First-principles data

AlMn2Pd3 [P4mm], antiferromagnetic order between adjacent (001) planes / DFT (PBEsol) / total magnetic moment per atom 0.04 μB per atom
UCu2Si2 [P4/nmm], +3% biaxial strain in the (100) plane / DFT (r2SCAN) / total magnetic moment per atom 0.50 μB per atom [measured: unstrained UCu2Si2 (I4/mmm): saturation moment per atom = 0.31 μB (single crystal, 4.2 K, magnetisation)]
Se7TeV2Zr2 [Pm], lattice parameters set to Hf2Zr2Se7Te values / r2SCAN+D3(BJ) / total magnetic moment per atom 0.19 μB per atom
MgVI4 [P2/m] / BEEF-vdW / total magnetic moment per atom 0.50 μB per atom
Cl6KNiRh [P-31m] / rev-vdW-DF2 / total magnetic moment per atom 0.22 μB per atom
MoNb2S8V [Pmm2] / r2SCAN+D3(BJ) / total magnetic moment per atom 0.19 μB per atom
D019 Fe3Ga / WC / total magnetic moment per atom 1.57 μB per atom
CoRh5 [P-3m1], under biaxial strain of +1% in the (0001) plane / DFT (PBEsol) / total magnetic moment per atom 0.32 μB per atom
CoIrV6 [I4/mmm] / DFT (r2SCAN) / total magnetic moment per atom 0.20 μB per atom
Fe8Rh3Mn2Ni3 [Amm2] / DFT (PBEsol) (remark: doubtful) / total magnetic moment per atom 0.94 μB per atom
NiPPt5 [P4/mmm] / vdW-DF / total magnetic moment per atom 0.00 μB per atom
Co4Ga3Ge [R3] / hybrid DFT (HSE06) / total magnetic moment per atom 0.62 μB per atom
CuGdO2 [P63/mmc] / DFT (PBEsol) / total magnetic moment per atom 1.75 μB per atom
rhombohedral Cr2Se3, under biaxial strain of -3% in the (0001) plane / DFT (PBEsol) / total magnetic moment per atom 1.19 μB per atom
CoPd3Pt3 [R3m], ferromagnetically ordered / DFT (PBEsol) / total magnetic moment per atom 0.44 μB per atom
FePd7 [Fm-3m] / hybrid DFT (HSE06) / total magnetic moment per atom 0.74 μB per atom
MnPPt [P4/nmm] / r2SCAN+rVV10 / total magnetic moment per atom 1.33 μB per atom
Fe3Ni2Pd3Pt2 [Pm] / r2SCAN-L / total magnetic moment per atom 1.19 μB per atom
Au3CrNi4 [I4/mmm], lattice parameters set to CrPt4Au3 values / DFT (r2SCAN) / total magnetic moment per atom 0.87 μB per atom
O5Pr2S2Zr2 [I4/mmm], at a pressure of 7.5 GPa / PBEsol+SOC / total magnetic moment per atom 0.36 μB per atom
Co3Fe2Ni2Pd [Cmmm] / MS0 / total magnetic moment per atom 1.63 μB per atom
C10H8Br2F2Sb2Ni [P-1] / DFT (LDA) / total magnetic moment per atom 0.00 μB per atom
VGaF3 [Pm-3m], +2% biaxial strain in the (001) plane / r2SCAN+rVV10 / total magnetic moment per atom 0.00 μB per atom
AgMnSe2 [R3m] / SCAN / total magnetic moment per atom 1.00 μB per atom
VAu7 [I4/mmm] / DFT (PBEsol) / total magnetic moment per atom 0.32 μB per atom
S8Sb3V [R-3m], lattice parameters set to VSb3Se8 values / vdW-DF2 / total magnetic moment per atom 0.02 μB per atom
Co2Mo3Ru3 [Pmm2] / optPBE-vdW / total magnetic moment per atom 0.13 μB per atom
FePt2Zn [P4/mmm], under biaxial strain of +2.4% in the (001) plane, other dimensions fixed / DFT (LDA) / total magnetic moment per atom 0.85 μB per atom
TiCr2Pd9 [P4/mmm] / DFT (r2SCAN) / total magnetic moment per atom 0.52 μB per atom
Co2Te [Cmcm] / HSE06+D3(BJ) / total magnetic moment per atom 1.19 μB per atom
Cr3Au5 [Cmmm], at 2 GPa / HISS (remark: not the ground state) / total magnetic moment per atom 1.71 μB per atom
F6TiV [I4/mmm] / rSCAN / total magnetic moment per atom 0.00 μB per atom